Simulation summary

ordered In0.5Al0.5Sb (I-42d, tetragonal), +3% equibiaxial strain in (001)
functional: DFT-PBEsol
strain normal to the (001) plane: -3.232 %

GaIn2Y3N6 (P4mm, tetragonal)
functional: DFT-PBE
mean electron effective mass: 0.10 m_e

potassium metaarsenite (Pbcm, orthorhombic), +2% equibiaxial strain in (100)
functional: MACE-MPA-0 (machine-learned potential)
energy relative to the unstrained cell: 3.821 meV/atom
mean in-plane stress, positive in tension: 1.507 GPa

B20 iron monosilicide, -0.5% equibiaxial strain in (111)
functional: DFT-PBE
volume: 11 Å³/atom

Ag4TeO5 (P-1, triclinic), +1% equibiaxial strain in (010)
functional: SevenNet-l3i5 (machine-learned potential)
volume: 15 Å³/atom

manganese monoarsenide (Pnma, orthorhombic), -0.5% equibiaxial strain in (001)
functional: PET-OMat-S (machine-learned potential)
volume: 14 Å³/atom

BaPbGe2O6 (P4/mmm)
functional: r²SCAN+rVV10
remark: doubtful: the gap is so narrow that the bands may be crossed or inverted
calculated smallest direct gap: 0.962 eV

B2 ruthenium monoaluminide, +1.2% equibiaxial strain in (001)
functional: DFT-r2SCAN
remark: without LO-TO splitting
highest zone-center phonon frequency: 318 cm-1

MoS2, sheet, -1% uniaxial strain along a shortest lattice vector
functional: DFT-HSE06
ionization energy: 6.3 eV

Cu2NiCo (Imm2, orthorhombic)
functional: revTPSS
density of states within about 0.2 eV of the Fermi level: 0.623 states/eV per atom
mean Fermi velocity: 3.782 10⁵ m/s
spin polarisation near the Fermi level: -46.69 %
largest spin moment on one atom: 1.715 μB

cubic caesium germanium chloride
functional: PW91
formation energy: -1.6 eV/atom

Al2ZnNi (P21/m, monoclinic), +1% equibiaxial strain in (010)
functional: DFT-PBE
density of states within about 0.2 eV of the Fermi level: 0.304 states/eV per atom
energy relative to the unstrained cell: 1.352 meV/atom
mean in-plane stress, positive in tension: 1.717 GPa

alpha-lithia
functional: rigid-ion Morse (force field)
volume: 8 Å³/atom
expt.: volume 8.18 Å³/atom (diffraction)

Ni6PtFe (Pmm2, orthorhombic), -1% equibiaxial strain in (010)
functional: DFT-PBEsol
lattice constant a: 4.037 Å
lattice constant b: 5.087 Å
lattice constant c: 4.303 Å
density: 11.33 g/cm³
mean distance to the nearest neighbour: 2.471 Å
shortest distance from Ni to its first shell of neighbours: 2.460 Å

SnZrSr2O6 (C2/m, monoclinic), +0.75% equibiaxial strain in (001)
functional: DFT-PBE
lattice constant a: 10.14 Å
lattice constant b: 5.875 Å
lattice constant c: 5.841 Å
density: 5.660 g/cm³
mean distance to the nearest neighbour: 2.184 Å
shortest distance from Sn to its first shell of neighbours: 2.094 Å

ordered Ga0.4In0.2Al0.4N (R3m, rhombohedral)
functional: DFT-PBEsol
mean electron effective mass: 0.30 m_e